Calculated properties

DFT-LDA run on Ge2SbGaTe5 (space group P3m1), -1.5% biaxial strain in the (0001) plane finished: mean atomic volume = 26.0 Å^3/atom
rigid-ion Morse (force field) run on Ruddlesden-Popper Sr2TiO4 (space group I4/mmm), +1.5% biaxial strain in the (100) plane (remark: without LO-TO splitting) finished: highest Γ-point phonon frequency = 706 cm⁻¹ [experiment: unstrained Sr2TiO4 (I4/mmm): highest zone-centre phonon 578 cm⁻¹ (powder, Raman)]
DFT (PBEsol) run on ZnSiCS (space group P3m1) finished: static dielectric constant = 11.0
DFT (PBEsol) run on Pb3O4 (space group P42/mbc), +2% uniaxial strain along [100], other dimensions held finished: theoretical E_g^dir = 1.264 eV
DFT (PBEsol) run on HfTi3MoN5 (space group R3m) finished: near-Fermi-level density of states (DOS, window half-width ≈ 0.2 eV) = 0.464 states/eV per atom
DFT (PBE) run on GeSc2Se2Te2 (space group Imm2), -1% uniaxial strain along [001] finished: maximum distance from Te to its first-shell neighbors = 3.120 Å, avg. transverse strain ε_T = 0.126 %
MACE-MPA-0+D3(BJ) (machine-learned potential) run on TaNbO5 (space group Pmm2) finished: mean atomic volume = 14.2 Å^3/atom
PET-OMat-S+D3(BJ) (machine-learned potential) run on marcasite-type RuSb2 (space group Pnnm), +2% biaxial strain in the (001) plane, other dimensions held finished: strain energy = 18.23 meV per atom, mean biaxial stress (tension positive) = 6.485 GPa